1. Al$_{5}$AsN$_{4}$ in R$\bar{3}$m, #166: rVV10 (remark: doubtful: it includes the strain energy of another functional's geometry) formation energy -0.83 eV/atom
2. GaNiZr$_{4}$ in P4/mcc, #124: rev-vdW-DF2 density of states within about 0.4 eV of the Fermi level 1.265 states/eV per atom
3. silicon diselenide (SiSe$_{2}$) in Pa$\bar{3}$, #205: r²SCAN+rVV10 (remark: doubtful: it includes the strain energy of another functional's geometry) formation energy -0.01 eV/atom [observed: SiSe2 (Ibam): formation enthalpy -180 kJ/mol, or -0.61 eV/atom (298 K, thermochemical tables)]
4. CdCoCsH$_{6}$ in P312, #149, at 9 GPa: MN12-L (remark: doubtful) hole mass (harmonic mean over directions) 1.762 m_e
5. V2Nb2C3 in C2/m: PET-MAD-S 1.6 (machine-learned potential) (remark: without LO-TO splitting) highest zone-center phonon 690 cm-1
6. Pt4Ag3 in I4/mmm: vdW-DF-cx calculated band gap 0.00 eV
7. Heusler LuNi$_{2}$Sn: DFT (PBEsol) calculated band gap 0.00 eV
8. Al$_{2}$As$_{3}$In$_{2}$P in Cmmm, #65: r2SCAN meta-GGA density of states within about 0.2 eV of the Fermi level 0.445 states/eV per atom
9. Ca3Sn2O7 in I4/mmm: r2SCAN meta-GGA volume 13.4 Å³/atom
10. Br$_{6}$GaTi in R$\bar{3}$, #148: r2SCAN meta-GGA formation energy -1.18 eV/atom
11. Cl$_{4}$Li$_{2}$Mn in I$\bar{4}$, #82, spins up-up-down: HSE06 hybrid DFT largest spin moment on one atom 4.510 μB, energy relative to the parallel start -0.457 meV per Mn atom
12. Ba$_{3}$O$_{9}$Sc$_{4}$ in R$\bar{3}$, #148: HSE06 hybrid DFT calculated smallest direct gap 5.387 eV
13. InGaAlSb3 in Cm, -3% uniaxial strain along [001]: evGW0@r²SCAN (remark: doubtful: the k-mesh, or the interpolation on it, may be too coarse) calculated smallest direct gap 1.155 eV
14. ZrAl3-type InPd$_{3}$ in I4/mmm, #139, +0.5% uniaxial strain along [001]: DFT-LDA (remark: doubtful: the average over energy may be far from the value at the Fermi level itself, and can even change the other way) density of states within about 0.2 eV of the Fermi level 0.519 states/eV per atom
15. As$_{2}$LiPdSr$_{2}$ in P$\bar{6}$m2, #187: r2SCAN meta-GGA volume 23.6 Å³/atom
16. FeHfNiSi$_{2}$ in I$\bar{4}$m2, #119: DFT (PBEsol) (remark: without LO-TO splitting) highest zone-center phonon 531 cm-1
17. CrFe$_{2}$Si$_{3}$ in Cmmm, #65: r2SCAN meta-GGA Poisson's ratio (Hill average) 0.231, longitudinal speed of sound in a polycrystal 7.838 km/s, transverse speed of sound in a polycrystal 4.638 km/s, elastic Debye temperature 640.4 K
18. Ag$_{6}$CdIn in P4/mmm, #123: PET-OMat-S (machine-learned potential) (remark: without LO-TO splitting) highest zone-center phonon 140 cm-1
19. Ge$_{3}$SnTe$_{4}$ in Pmmm, #47, at 0.5 GPa: B3LYP calculated band gap 0.47 eV
20. Pt$_{2}$Se$_{6}$Zr in C2/m, #12, +1.2% biaxial strain in the (001) plane: rev-vdW-DF2 (remark: doubtful: the gap is so narrow that the bands may be inverted) hole mass (harmonic mean over directions) 0.376 m_e
21. Ag$_{3}$NaS$_{2}$Se$_{2}$Zr in Cmm2, #35: r²SCAN+SOC volume 26.5 Å³/atom
22. PbGe2SeTe2 in Cm: r2SCAN meta-GGA volume 29.1 Å³/atom
23. AgGe$_{2}$SnTe$_{4}$ in P2/m, #10, +1.5% uniaxial strain along [010]: DFT-LDA density of states within about 0.2 eV of the Fermi level 0.467 states/eV per atom
24. HfMo$_{5}$ in Cmmm, #65, on the lattice of VMo5: PET-OMat-S (machine-learned potential) shear modulus (Hill average) 109.1 GPa, Young's modulus (Hill average) 291.9 GPa, Poisson's ratio (Hill average) 0.337, longitudinal speed of sound in a polycrystal 6.124 km/s, transverse speed of sound in a polycrystal 3.035 km/s, elastic Debye temperature 407.8 K